DFT results

GaAlPSb (space group Cm), under -1.5% of biaxial strain in the (10-10) plane (on the ordered crystal's own axes) / HSE06 / calculated width of the largest electronic gap close to E_F 0.818 eV / calculated energy gap between occupied and unoccupied states 0.818 eV
15R-carborundum / LDA / calculated width of the largest electronic gap close to E_F 1.908 eV / calculated energy gap between occupied and unoccupied states 1.908 eV [lab value: band gap = 2.99 eV (15R)]
MgZnO2 (space group P4/mmm) / WC / calculated width of the largest electronic gap close to E_F 1.593 eV / calculated energy gap between occupied and unoccupied states 1.593 eV [lab value: Mg0.5Zn0.5O (alloy): band gap = 4.5 eV (film, metastable solid solution)]
γ-trisilicon tetranitride / HSE06 / calculated width of the largest electronic gap close to E_F 4.757 eV / calculated energy gap between occupied and unoccupied states 4.757 eV [lab value: band gap = 4.85 eV (powder, soft X-ray emission and absorption)]